{"formula": "NbCrMo2C2N2", "sg": "#164", "xc": "DFT-PBEsol", "volume [A^3/atom]": 9.8}
{"formula": "MnPt6Zn", "sg": "P4/mmm", "xc": "SevenNet-0 (machine-learned potential)", "lowest zone-centre optic mode frequency (negative when imaginary) [cm^-1]": 55.59}
{"formula": "CoPd", "sg": "#51", "case": "+1.5% biaxial strain parallel to (001)", "xc": "MS2", "mean density of states in a window of roughly ±0.2 eV centred on EF [states/eV per atom]": 0.642, "average band velocity magnitude at EF [10⁵ m/s]": 4.069, "DOS spin polarization near EF [%]": -57.30, "maximum atom-resolved spin moment [μB]": 2.022, "lab value": "unstrained Co0.5Pd0.5 (alloy, Fm-3m): ordered moment 1.97 μB (for Co, magnetic diffuse neutron scattering)"}
{"formula": "CoCu3Al6", "sg": "P3m1", "case": "-1.5% uniaxial strain along [1-100]", "xc": "DFT (r2SCAN)", "calculated band gap [eV]": 0.00}
{"formula": "Ba2Ga3Al4Ge", "sg": "#115", "case": "+4.5% biaxial strain parallel to (001)", "xc": "hybrid DFT (HSE06)", "volume [A^3/atom]": 24.2}
{"formula": "coesite (SiO2)", "sg": "C2/c", "case": "-1.6% uniaxial strain along [001]", "xc": "DFT (r2SCAN)", "volume [A^3/atom]": 11.4, "lab value": "unstrained SiO2 (C2/c): volume 12.71 Å³/atom (diffraction)"}
{"formula": "AgGaSe2O8", "sg": "#12", "xc": "DFT (LDA)", "remark": "doubtful", "hole effective mass (harmonic mean over directions) [m_0]": 3.140}
{"formula": "Cu3AgO4", "sg": "#47", "xc": "MACE-MPA-0 (machine-learned potential)", "K0 [GPa]": 119}
{"formula": "Mo3Se4Te2", "sg": "#156", "case": "4 GPa", "xc": "HSE06+D3", "calculated band gap [eV]": 0.79}
{"formula": "FePd4Pt4", "sg": "#12", "xc": "EAM (force field)", "polycrystalline shear modulus in the Voigt-Reuss-Hill approximation [GPa]": 68.21, "polycrystalline Young's modulus (Hill) [GPa]": 188.2, "Poisson's ratio (Voigt–Reuss–Hill average)": 0.380, "longitudinal sound speed in the polycrystalline material [km s⁻¹]": 4.655, "polycrystalline transverse sound velocity [km s⁻¹]": 2.050, "Debye temperature (elastic) [K]": 283.6}
{"formula": "KLaCl4", "sg": "#123", "xc": "DFT (r2SCAN)", "K0 [GPa]": 31}
{"formula": "LaNi2B2C", "sg": "#139", "case": "in the UNi2B2C lattice", "xc": "PBEsol+SOC", "mean density of states in a window of roughly ±0.4 eV centred on EF [states/eV per atom]": 0.443}
{"formula": "Ba2Pd3O5", "sg": "Cmmm", "xc": "hybrid DFT (HSE06)", "remark": "doubtful", "calculated direct band gap [eV]": 1.201}
{"formula": "HfTi3C2N2", "sg": "#47", "case": "+0.5% biaxial strain parallel to (001)", "xc": "DFT (r2SCAN)", "lattice parameter a [angstrom]": 3.115, "unit cell dimension b [angstrom]": 4.364, "lattice constant c [angstrom]": 6.196, "crystal density [g cm⁻³]": 7.377, "⟨dNN⟩ [angstrom]": 2.160, "shortest C nearest-neighbour distance [angstrom]": 2.158}
{"formula": "Hf3SnS5Se3", "sg": "#156", "xc": "r2SCAN+rVV10", "ΔHf [eV atom⁻¹]": -1.47}
{"formula": "WCrSi4C6", "sg": "#156", "case": "+1.6% biaxial strain parallel to (0001)", "xc": "MS0", "total magnetic moment per atom [μB/atom]": 0.17}
{"formula": "Na3CaYS4", "sg": "#215", "case": "in the Na3CaYSe4 lattice", "xc": "DFT-PBEsol", "⟨dNN⟩ [angstrom]": 2.791, "average distance from the S site to its 5 nearest neighbors [angstrom]": 2.816}
{"formula": "Cd4SeSTe2", "sg": "Aem2", "xc": "WC", "remark": "doubtful: it includes the strain energy of another functional's geometry", "ΔHf [eV atom⁻¹]": -0.47}
{"formula": "In4HgSe3", "sg": "P2/c", "xc": "DFT-PBEsol", "volume [A^3/atom]": 25.1}
{"formula": "In2Te3", "sg": "#36", "case": "+0.5% biaxial strain parallel to (001)", "xc": "rev-vdW-DF2", "volume [A^3/atom]": 34.4, "lab value": "unstrained In2Te3 (F-43m): volume 35.18 Å³/atom (diffraction)"}
{"formula": "C6H6INO", "sg": "#4", "case": "1 GPa", "xc": "DFT (LDA)", "remark": "doubtful", "electron effective mass [m_0]": 4.88}
{"formula": "C12H24P2Te2", "sg": "#2", "xc": "r2SCAN+D3(BJ)", "remark": "doubtful: the cells may differ in a second way, such as a distortion that only some of them made, so their differences needn't come from the stated change", "volume [A^3/atom]": 10.0}
{"formula": "SnHg3Se4", "sg": "I-42m", "case": "-1% uniaxial strain along [100]", "xc": "DFT-PBEsol", "volume [A^3/atom]": 30.9}
{"formula": "Sb3Al2N3P2", "sg": "#8", "xc": "hybrid DFT (HSE06)", "calculated direct band gap [eV]": 0.884}